Simulation summary

With r2SCAN meta-GGA, we obtain for Sn₄GeC₃ (Cm) a D_calc of 6.319 g/cm^3, a ⟨d_NN⟩ of 2.002 Å, an a of 12.24 Å, a length of lattice vector b of 3.703 Å, a lattice parameter c of 6.810 Å and an angle between the a and c axes of the conventional cell of 96.61 °.

Calculations on SrCuSeF (P4/nmm) with WC yield a computed maximum gap around the Fermi energy of 1.145 eV and a computed energy of the lowest unoccupied state relative to the highest occupied state of 1.145 eV. In the lab, SrCuSeF (P4/nmm) shows a band gap of 2.8 eV (film, UV-vis-NIR optical transmission).

Calculations on a neutral aluminum monovacancy (site 2 of 4) in TiAg₂Al₉ (P4/mmm) (supercell size: 48 atoms) with DFT (PBEsol) yield an electronic density of states near the Fermi level (within about 0.4 eV) of 0.425 states/eV per atom.

Calculations on a neutral zirconium monovacancy in Mg₃Zr (P4/mmm) (48-atom supercell, Zr-rich conditions) with DFT-LDA (remark: doubtful: it includes the strain energy of another functional's geometry) yield an E_form of 2.00 eV.